First-principles data

Compound; Space group; System; expt.; Method; Remark; Result
Ge1 Mg1 O5 Ti1; Amm2, orthorhombic; -; -; SevenNet-l3i5 (machine-learned potential); -; frequency of the lowest Γ-point optical mode (negative values denote imaginary frequencies) 109.1 cm⁻¹
rock-salt magnesium monosulfide; Fm3̄m, cubic; -; -; r2SCAN+D3(BJ)-ATM; -; calculated smallest valence-to-conduction band gap at the same k-point 4.767 eV
Pb1 Se1 Sn2 Te2; P3m1, trigonal; -; -; SevenNet-0 (machine-learned potential); -; K_0 39 GPa
Al1 Ga1 In1 O6 Sc1; Cm, monoclinic; (001) plane strained biaxially by +0.75%; -; GGA-PBEsol; -; calculated smallest valence-to-conduction band gap at the same k-point 2.499 eV
Hf1 N6 Ti5; C2/m, monoclinic; -; -; LDA; -; "shortest Hf nearest-neighbour distance 2.159 Å; maximum distance from Hf to its first-shell neighbors 2.159 Å"
ordered Hf₀.₅Zr₀.₅C; Fd3̄m, cubic; -; -; GGA-PBE; -; calculated bandgap energy 0.0 eV
ordered In₀.₂Ga₀.₂Al₀.₆N; R3m, rhombohedral; (0001) plane strained biaxially by +2%; -; GGA-PBE; -; V/N 12 A^3/atom
nickel(IV) oxide (NiO₂); Fd3̄m, cubic; -; -; PET-OMat-S+D3(BJ) (machine-learned potential); -; V/N 10 A^3/atom
Ga1 In5 Se6; -; free-standing 2D crystal, in-plane strain: +4.8%, biaxial; -; HSE06@PBE; -; E_vac − E_CBM 4.9 eV
GaAl3N4; P-43m; at 12 GPa; -; PBEsol+D3; -; V/N 10 A^3/atom
ordered InP₀.₂As₀.₈; R3m, rhombohedral; -; -; GGA-PBE; -; formation energy from the elements -0.2 eV/atom
Cd1 Cu1 O4 Zn2; Amm2, orthorhombic; -; -; GGA-PBE; -; magnetic moment per atom 0.1 μB per atom
Fe4 Mn1 Ni3 Pt2; Pm, monoclinic; -; -; GGA-PBE; -; V/N 13 A^3/atom
Al10 Ta1 W1; P312, trigonal; -2.4% uniaxial deformation along [112̄0]; -; r²SCAN; -; "strain energy 6.095 meV per atom; uniaxial stress σ (positive in tension) -5.206 GPa"
stannite-type copper manganese tin sulfide; -; -; ordered moment 4.28 μB (single crystal, for Mn, 2 K, single-crystal neutron diffraction); MS2; -; largest single-site spin moment (m_max) 4.180 Bohr magnetons
C1 Si3 Sn2; P3m1, trigonal; (0001) plane strained biaxially by +3%; -; r²SCAN; -; V/N 22 A^3/atom
Al5 As5 Ga2 P2; R3m, rhombohedral; -; -; PBE+D3; -; V/N 22 A^3/atom
beta-lithium aluminide; Fd3̄m, cubic; (001) plane strained biaxially by -1.5%; -; GGA-PBEsol; -; "electronic density of states near the Fermi level (within about 0.2 eV) 0.179 states/eV per atom; average Fermi velocity 5.503 10⁵ m/s; strain energy 1.647 meV per atom; avg. in-plane stress (+ = tension) -1.166 GPa"
TiSiO4; Cmmm; -0.5% biaxial strain in the (001) plane; -; r²SCAN; -; "hole effective mass (harmonic mean over directions) 1.684 m₀; strain energy 0.682 meV per atom; avg. in-plane stress (+ = tension) -2.429 GPa"
ordered Hf₀.₅Ti₀.₅CrN₂; P2/m, monoclinic; -; -; GGA-PBEsol; -; mean Cr-site bond distance (CN = 6) 2.076 Å
N3 Nb1 Ta2; R32, rhombohedral; +1.6% biaxial strain parallel to (101̄0), zero out-of-plane strain; -; r²SCAN; without LO-TO splitting; maximum zone-center phonon frequency (no LO-TO splitting) 566 cm⁻¹
ZnTe; P6422; -; ZnTe (F-43m): band gap 2.26 eV (298 K); GW (G₀W₀@PBE); -; calculated smallest valence-to-conduction band gap at the same k-point 0.851 eV
fcc palladium; -; -; volume 14.75 Å³/atom (diffraction); LAK; -; V/N 16 A^3/atom
SiGeO4; P21; +1.5% biaxial strain in the (001) plane; -; CHGNet 0.3.0 (machine-learned potential); -; V/N 16 A^3/atom
rock-salt InAs; Fm-3m; -; InAs (F-43m): density 5.66 g/cm³ (300 K); GGA-PBE; -; "mass density 6.626 g/cc; average nearest-neighbor distance 2.875 Å; unit-cell parameter a 5.751 Å; shortest interatomic distance involving In 2.875 Å"
Co1 Fe1 Ga2; P4/mmm, tetragonal; constrained to the FePtGa₂ lattice; -; GGA-PBE; doubtful; "electronic density of states near the Fermi level (within about 0.2 eV) 0.844 states/eV per atom; average Fermi velocity 2.411 10⁵ m/s; spin polarization near E_F -57.10 %; largest single-site spin moment (m_max) 1.187 Bohr magnetons"
ordered In₀.₂₅Al₀.₇₅As; P2/m, monoclinic; P = 7.5 GPa; -; r²SCAN; -; "unit-cell parameter a 6.038 Å; lattice constant b 3.699 Å; c lattice constant 6.471 Å; mass density 5.693 g/cc; average nearest-neighbor distance 2.565 Å; shortest As nearest-neighbour distance 2.506 Å"
In4 Ni5 Sn1; Cm, monoclinic; -; -; GGA-PBEsol; -; formation energy from the elements -0.1 eV/atom
diindium trioxide (In₂O₃); P3₁21, trigonal; (112̄0) plane strained biaxially by -1%; -; r²SCAN; doubtful; hole effective mass (harmonic mean over directions) 1.973 m₀
C1 N4 Ti4 V1; Immm, orthorhombic; -1.5% biaxial strain parallel to (001), zero out-of-plane strain; -; GGA-PBEsol; -; "electronic density of states near the Fermi level (within about 0.2 eV) 0.423 states/eV per atom; strain energy 10.15 meV per atom; avg. in-plane stress (+ = tension) -12.00 GPa"
Pd1 Pt3 Si4; Pm, monoclinic; -; -; PET-OMat-S (machine-learned potential); -; frequency of the lowest Γ-point optical mode (negative values denote imaginary frequencies) 11.68 cm⁻¹
S1 Se1 Sn1; -; free-standing 2D crystal, in-plane strain: +2%, biaxial; -; GGA-PBEsol; without LO-TO splitting; maximum zone-center phonon frequency (no LO-TO splitting) 313 cm⁻¹